Mo5 Ta1 Ti1 V1 in #107; PET-OMat-S (machine-learned potential); volume 15.7 Å³ per atom
F1 Tl1 in #194; r2SCAN+rVV10; volume 25.0 Å³ per atom [expt.: F1 Tl1 (Pma2): volume = 21.63 Å³/atom (diffraction)]
Hg1 N1 Ta3 in #63; MACE-MPA-0 (machine-learned potential); volume 15.6 Å³ per atom
Ti4Ni in I4/m; SevenNet-0 (machine-learned potential); volume 15.4 Å³ per atom
Li2FeGeSe4 in Pmn21; DFT (PBEsol); volume 22.8 Å³ per atom
Ga1 Hf4 O8 in #216, under biaxial strain of -1.5% in the (001) plane; HSE03 (remark: doubtful: the cells may be in different spin or electronic states, so their differences needn't come from the stated change); volume 15.0 Å³ per atom
Ag2 Co1 Cu2 in #139, under biaxial strain of +1% in the (001) plane; PET-OMat-S (machine-learned potential); volume 14.1 Å³ per atom
OsCl4 in Cmmm, +1% biaxial strain in the (001) plane; BEEF-vdW; volume 27.1 Å³ per atom
Cu2 Mg1 N4 W1 in #121; PET-MAD-S 1.6 (machine-learned potential); volume 11.8 Å³ per atom
P1 S4 Sb3 Tl4 in #8; DFT (PBEsol); volume 27.1 Å³ per atom
Ba3 Ni2 O6 in #139; DFT (PBEsol); volume 14.6 Å³ per atom
Ge6 Mo2 Nb1 Si2 W1 in #44; DFT (r2SCAN); volume 14.9 Å³ per atom
Hf10 In6 N1 in #162; PET-OMat-S (machine-learned potential); volume 20.9 Å³ per atom
NiTi in P-3; PET-OMAD-S (machine-learned potential); volume 13.1 Å³ per atom [expt.: volume = 13.66 Å³/atom (diffraction)]
Li3 Sn1 in #225; DFT (PBEsol); volume 17.2 Å³ per atom
Ir3 O8 Ru1 in #71, under uniaxial strain of +1% in the [100] direction; hybrid DFT (HSE06); volume 10.4 Å³ per atom